Calculated properties

crystal & symmetry & system & functional & remark & result & experimental value \\
\hline
Ti₂Pt₂GeSi & R3m & biaxial ε∥ = -1%, (0001) plane & MACE-MPA-0 (machine-learned potential) & - & strain energy Es 2.939 meV/atom; average in-plane normal stress (+ tensile, − compressive) -2.693 GPa & - \\
Au2CdHfSe2Te2 & Fmm2 & on the lattice of Ag2CdHfSe2Te2 & HSE06 & without LO-TO splitting & highest phonon wavenumber at q = 0 (without LO–TO splitting) 215 cm-1 & - \\
Al₂Se₃ & Cc & +2% (001) biaxial strain, out-of-plane dimension fixed & PBEsol & without LO-TO splitting & highest phonon wavenumber at q = 0 (without LO–TO splitting) 411 cm-1 & - \\
LiTaOsSi & F-43m & - & r2SCAN & - & harmonic mean of the directional hole effective masses 0.492 m₀ & - \\
CsNaMoCl6 & P312 & +2.4% biaxial strain in the (0001) plane, other dimensions held & r2SCAN+rVV10 & - & total magnetic moment per atom 0.2 μB per atom & - \\
Ge₇Si & R3m & - & PET-OMat-S (machine-learned potential) & - & V/N 23 Å^3/atom & - \\
In₂GaN₃ & Pm & - & HISS & - & harmonic mean of the directional hole effective masses 0.372 m₀ & - \\
W₂Al & I4/mcm & - & r2SCAN & - & V/N 15 Å^3/atom & - \\
Zn₆S₅Se & P31m & - & PBEsol & - & ΔHf -0.8 eV atom⁻¹ & - \\
Rb₄CdP₂ & R-3m & - & HSE06 & - & lowest zone-centre optic mode frequency (negative when imaginary) 38.80 cm-1 & - \\
KNa₂Ag₃SbP & R3m & - & PET-OMAD-S (machine-learned potential) & - & ΔHf -0.3 eV atom⁻¹ & - \\
Na₂MnSnBr₆ & R3 & - & PET-OMat-S (machine-learned potential) & - & lowest zone-centre optic mode frequency (negative when imaginary) 47.50 cm-1 & - \\
Sn₅C₂Ge₃ & R3m & P = 4 GPa & MACE-MPA-0 (machine-learned potential) & without LO-TO splitting & highest phonon wavenumber at q = 0 (without LO–TO splitting) 507 cm-1 & - \\
MoCu₃ & P4/mmm & - & BEEF-vdW & - & ΔHf 0.1 eV atom⁻¹ & - \\
ZrTiPt₂Si₂ & P-4m2 & - & LDA & - & bulk modulus B 181 GPa & - \\
CO₂ & R-3c & - & PET-OMAD-S+D3(BJ) (machine-learned potential) & without LO-TO splitting & highest phonon wavenumber at q = 0 (without LO–TO splitting) 2380 cm-1 & CO2 (alpha-CO2 (cubic), Pa-3): highest zone-centre phonon 2344 cm⁻¹ (film, 65 K, infrared transmission spectroscopy) \\
PbZnS₂ & Pmn2₁ & - & HSE06+BSE & - & index of refraction at 589 nm (excitons included) 2.991 & - \\
SiTeS & Ima2 & - & rVV10 & - & calculated band gap 0.6 eV & - \\
AgPt2Cu & Pmmm & - & PBEsol & - & electronic DOS in a window of about ±0.2 eV centered on the Fermi energy 0.938 states/eV per atom; average Fermi velocity 3.816 10⁵ m/s; isotropic shear modulus μ (Hill approximation) 46.23 GPa; E_VRH 129.0 GPa; ν_VRH 0.395; aggregate compressional wave velocity VP 4.083 km/s & - \\
rock-salt ZrO & Fm-3m & - & PBEsol & - & V/N 12 Å^3/atom & volume 12.33 Å³/atom (diffraction) \\
MgZnO₂ & Pmn2₁ & biaxial ε∥ = +1.6%, (001) plane & PBEsol & - & V/N 12 Å^3/atom & - \\
CsAuS₂ & P4/mbm & - & PET-MAD-S 1.6+D3(BJ) (machine-learned potential) & - & ΔHf -0.8 eV atom⁻¹ & - \\
ZrNbW2C2 & Pm & - & HSE06 & - & calculated band gap 0.0 eV & - \\
orthorhombic CsPbBr3 & Pnma & +1.6% uniaxial strain along [010], other dimensions held & r2SCAN & without LO-TO splitting & highest phonon wavenumber at q = 0 (without LO–TO splitting) 147 cm-1 & - \\